Computed values

CaGa2MgPd2 in P-3m1 | GAM (remark: doubtful: it relaxed to a cell whose proportions differ from the given one's by over 8%) | average volume per atom: 19.6 A^3/atom
AgGe2PdSr in F222 | PBEsol | average volume per atom: 20.0 A^3/atom
Rb2Pt in Fm-3m, on the lattice of Cs2Pt | HSE06 | calculated bandgap: 2.16 eV
N2SZr2 in I4/mmm | r2SCAN | E_form: -1.78 eV atom⁻¹
W7Ir in C2/m | HISS | average volume per atom: 15.5 A^3/atom
Sr2SeTe in R-3m | r2SCAN | a-axis length: 4.585 Å | c-axis length: 22.55 Å | density: 4.632 g/cm³ | mean NN distance: 3.215 Å | shortest interatomic distance involving Sr: 3.182 Å
fluorite-type SrCl2 in Fm-3m | evGW0@r2SCAN | calculated bandgap: 8.21 eV; vs observed: band gap = 7.5 eV (Cl K and L2)
B6P2AsSb3 in P3m1, -1.6% biaxial strain in the (10-10) plane | HSE06 | calculated minimum direct band gap: 1.022 eV | E_strained − E_unstrained: 8.553 meV atom⁻¹ | average in-plane stress (tensile positive): -5.924 GPa